Formula, Space group, System, experimental value, Functional, Remark, Result
lanthanum yttrium telluride (LaYTe6), No. 38, -, -, PBE+D3(BJ), -, density of states within about 0.2 eV of the Fermi level 0.252 states/eV per atom
wurtzite LiBr, P63mc, "neutral Li vacancy, 36-atom cell", "undoped LiBr (rock salt, Fm-3m): band gap = 7.6 eV (mostly low-temperature values)", optB88-vdW, -, calculated widest gap near the Fermi level 4.846 eV; calculated gap between filled and empty levels 0.000 eV
Mg-Ag compound MgAg, No. 221, "(110) surface plane, 4.6 Å thin film", -, revPBE, doubtful, density of states within about 0.2 eV of the Fermi level 0.465 states/eV per atom
ordered Hf0.5Ti0.5O2, No. 119, "(100) surface plane, 5.9 Å thin film", -, LDA+U, -, ionization potential 6.81 eV
ordered In0.5Al0.5Se0.5Te0.5, No. 156, "2D form, number of layers: 2", -, optB88-vdW, doubtful, ionization potential 4.90 eV
LaNiC2 (lanthanum nickel carbide), No. 38, "(010) surface plane, 4.6 Å thin film", -, vdW-DF-cx, -, density of states within about 0.2 eV of the Fermi level 0.755 states/eV per atom
2H-TaS2, P63/mmc, -, "a = 3.315, c = 12.06 Å (powder XRD), density = 6.86 g/cm³ (hexagonal)", PBE+D3(BJ), -, lattice constant a 3.300 Å; lattice constant c 11.74 Å; density 7.351 g/cm³; mean distance to the nearest neighbour 2.467 Å; mean spacing of the layers 5.869 Å
eta-AuSn4, No. 68, "Ag substitutional on Au, doped with 16.7% silver", -, DFT (PBE), -, lattice constant a 6.694 Å; lattice constant b 11.89 Å; lattice constant c 6.597 Å; mean distance from the doped site to its 8 nearest neighbours 2.933 Å; change in volume per atom 0.400 %
zinc blende gallium bismuthide, -, "(110) surface plane, 13.4 Å thin film", -, DFT (PBEsol), -, surface energy 0.43 J/m2
ordered TaAs0.5P0.5, No. 44, "(010) surface plane, 6.8 Å thin film", -, revPBE, -, work function 4.64 eV
Al4PN2As, No. 38, -, -, DFT (PBE), -, mean distance from N to its 4 nearest neighbours 2.002 Å
LiOH (lithium hydroxide), No. 129, -, "formation enthalpy = -484.9 kJ/mol (tetragonal, 298 K)", r2SCAN+D3(BJ), -, formation energy -1.67 eV/atom
TiPtSe2Te2, -, 2D form, -, DFT (PBEsol), -, density of states within about 0.4 eV of the Fermi level 0.412 states/eV per atom
Fe-Ni compound FeNi, No. 187, -, "Fe0.5Ni0.5 (alloy, Fm-3m): saturation moment per atom = 1.56 μB (single crystal, 300 K, disordered, volume magnetization)", DFT (PBE), -, magnetic moment 1.59 μB/atom
MnP-type platinum silicide, -, "(100) surface plane, 5.6 Å thin film", -, rev-vdW-DF2, -, density of states within about 0.2 eV of the Fermi level 0.601 states/eV per atom
ordered In0.6Al0.4P0.8As0.2, No. 8, "neutral P interstitial, 30-atom supercell, referenced to the pure elements", -, PET-OMAD-S (machine-learned potential), -, formation energy 2.54 eV
Ba2YNbO6 (BYNO), -, "film, in (110) orientation,, thickness of about 9 Å, with substitution of the outermost O by Te", -, DFT (r2SCAN), doubtful, density of states within about 0.2 eV of the Fermi level 0.379 states/eV per atom
tetragonal silver indium selenide, -, "(110) surface plane, 10.9 Å thin film", -, DFT (r2SCAN), -, surface energy 0.35 J/m2
Pt-Al compound Pt3Al, No. 221, "(111) surface plane, 6.7 Å thin film", -, RPBE, doubtful: it includes the strain energy of another functional's geometry, surface energy 1.36 J/m2
ordered CdSe0.25S0.75, No. 215, -, -, PET-MAD-S 1.6 (machine-learned potential), -, elastic Debye temperature 194.4 K
Mn-Ni-Au compound Mn2NiAu, No. 123, -, -, PET-OMat-S (machine-learned potential), -, volume 14.3 Å³/atom
Ga4AlAs5, Cm, "(010) surface, 6.1 Å film", -, DFT (PBE), -, ionization potential 5.10 eV
GeSe2, Fdd2, "(010) surface, 9.7 Å film", -, PBE0@PBE, -, electron affinity 3.74 eV
ordered Ga0.5Al0.5P0.5As0.5, No. 156, "(11-20) surface plane, 7.9 Å thin film", -, HSE06@PBE, -, ionization potential 5.80 eV